First-principles data

When C2 Cr3 N2 Ti1 [C2/m, No. 12] is calculated with PET-OMat-S (machine-learned potential), the volume is 8.8 Å³/atom.
When 4H-Ag is calculated with AM05, the theoretical band gap is 0.00 eV. Experimentally, Ag (Fm-3m) has a band gap of 0 eV (a metal, no gap).
When R-phase NiTi [P-3, No. 147] ((0001) plane strained biaxially by +2%) is calculated with r²SCAN, the theoretical band gap is 0.00 eV. In the lab, unstrained NiTi (phase not stated) shows a band gap of 0 eV (metallic, no gap).
We ran SevenNet-l3i5 (machine-learned potential) on Ag1 Al1 S1 Te1 [P1, No. 1] (P1 site ordering, fraction of unlike pairs = 58%) and found that its transverse speed of sound in a polycrystal is 1.786 km/s and its elastic Debye temperature is 201.2 K.
We ran HSE on B1 YN (-1% uniaxial deformation along [001]) and found that its theoretical band gap is 1.02 eV. Measurements on unstrained YN (Fm-3m) find a band gap of 1.5 eV.
When B4 Co1 Fe7 [Amm2, No. 38] (at a pressure of 12 GPa) is calculated with GGA-PBEsol, the volume is 8.2 Å³/atom.
We ran r²SCAN on Au1 Cu2 In4 [C2/m, No. 12] and found that its elastic Debye temperature is 214.1 K.
When ordered CdSe0.75Te0.25 [Cm, No. 8] ((100) plane strained biaxially by +1.2%) is calculated with r²SCAN, the lattice constant a is 16.23 Å, the lattice constant b is 4.474 Å, the lattice constant c is 7.727 Å, the density is 5.478 g/cm³, the mean distance to the nearest neighbour is 2.692 Å and the shortest distance from Se to its first shell of neighbours is 2.665 Å.